Simulation summary

HSE06@PBE gives the (110) surface of HfSiO4 (F-43m) (11.7 Å film) a theoretical energy gap of 2.53 eV. In the lab, bulk HfSiO4 (amorphous) shows a band gap of 6.0 eV.
DFT (LDA) predicts that SrPbHfRuO6 (Pmmm) has a theoretical energy gap of 0.00 eV.
DFT-PBEsol predicts that AgO₃Ta (R3̄c) has a theoretical energy gap of 1.71 eV.
DFT (LDA) gives a (112̄0)-oriented α-NiS surface (thickness t = 8.5 Å) a theoretical energy gap of 0.00 eV. When bulk NiS (hexagonal NiAs-type, low-temperature phase, P63/mmc) is measured, the band gap is 0.15 eV (single crystal, optical reflectivity).
DFT-HSE06 predicts that Ag4SO (P-43m) has a theoretical energy gap of 1.86 eV.
DFT-PBEsol gives a (110)-oriented B2 AlNi surface (thickness t = 4.0 Å) a theoretical energy gap of 0.00 eV. Experiment gives bulk AlNi (CsCl structure, Pm-3m) a band gap of 0 eV (metallic, no gap).
WC predicts that AlGa₂Li₃O₅S (P1) has a theoretical energy gap of 2.94 eV.
PBE+D3(BJ) predicts that a sheet of As2O3 (P21/c) (2 layers) has a theoretical energy gap of 3.59 eV. When bulk As2O3 (monoclinic, P21/c) is measured, the band gap is 4.0 eV.
HSE06@PBE predicts that K3NaBa2Sn2O8 (P1) has a theoretical energy gap of 3.20 eV.
DFT-PBE gives the (11-20) surface of Ba2ScCAs (P-6m2) (8.3 Å film) a theoretical energy gap of 0.00 eV.
HSE06@PBE predicts that a (100)-oriented GeSi surface (Ama2) (hydrogen-terminated film, 9.8 Å thick) has a theoretical energy gap of 1.60 eV. Experimentally, Si0.5Ge0.5 (alloy, amorphous) has an optical gap of 1.45 eV (film, hydrogenated a-Si,Ge:H, about 50 at.% Ge, glow discharge, Tauc plot).
HSE06@PBE predicts that the (110) surface of tetragonal BaO2 (I4/mmm) (8.0 Å film) (remark: doubtful: the cell, or its vacuum, may be too small for this result) has a theoretical energy gap of 3.71 eV.
DFT-HSE06 gives a sheet of ScSb2Se4Br a theoretical energy gap of 1.55 eV.
rVV10 gives a (110)-oriented Hf₂NiRu surface (Fm3̄m) (thickness t = 4.5 Å) a theoretical energy gap of 0.00 eV.
HSE06@PBE predicts that the (11-20) surface of Li2NbBiO6 (R-3) (10.4 Å film) has a theoretical energy gap of 2.40 eV.
DFT-PBEsol predicts that Fe₄STe₃ (Fmm2) has a theoretical energy gap of 0.00 eV.
HSE06@PBE predicts that the (11-20) surface of CdAs2O6 (P-31m) (9.8 Å film) has a theoretical energy gap of 3.14 eV.
PBEsol+D3 gives a (100)-oriented As₂Ga₃P surface (I4̄m2) (thickness t = 7.9 Å) a theoretical energy gap of 0.92 eV.
DFT-HSE06 predicts that O₄SiTi (Cmmm) has a theoretical energy gap of 2.65 eV.
DFT-PBEsol predicts that a (100)-oriented CdHf₄Pt surface (C2/m) (thickness t = 16.9 Å) has a theoretical energy gap of 0.00 eV.
HSEsol predicts that a 2D form of Bi₄SSb₄Se₃Te₈ has a theoretical energy gap of 1.13 eV.
DFT-HSE06 gives Al₃As₂Sb (Imm2) a theoretical energy gap of 1.77 eV.
DFT-r2SCAN gives GeLi₄O₆Si (Cm) a theoretical energy gap of 4.90 eV.
DFT-PBEsol predicts that the (101) surface of Th3Si2 (P4/mbm) (5.4 Å film) has a theoretical energy gap of 0.00 eV.
HSE06@PBE gives a (0001)-oriented film of O₂Si (ca. 7 Å thick, outermost oxygen exchanged for selenium) a theoretical energy gap of 3.48 eV.
HSE06@PBE gives a (101)-oriented GeS₄Zn₂ surface (I4̄2m) (thickness t = 4.7 Å) a theoretical energy gap of 3.98 eV.
DFT (LDA) predicts that hcp Zn (P6₃/mmc) has a theoretical energy gap of 0.00 eV. Measurements on Zn (P63/mmc) find a band gap of 0 eV (a metal, no gap).
DFT-r2SCAN gives a (001)-oriented fcc Zr surface (thickness t = 6.7 Å) a theoretical energy gap of 0.00 eV. Experimentally, bulk Zr (hexagonal, P63/mmc) has a band gap of 0 eV (a metal, no gap).
HSE06@PBE gives Ta3NbN4O4 (Cm) a theoretical energy gap of 3.34 eV.
HSE06@PBE gives 3R-MoSe₂ a theoretical energy gap of 1.29 eV. As measured, MoSe2 (3-layer polytype, R3m) has an optical gap of 1.4 eV (nanostructure, 2 layers, 4 K, photoluminescence).
PBE+D3(BJ) gives Bi₂S₃SbScTe₃ (Cm) a theoretical energy gap of 0.63 eV.
DFT (LDA) predicts that a (001)-oriented film of FRb (ca. 11 Å thick, outermost rubidium exchanged for silver) has a theoretical energy gap of 1.63 eV.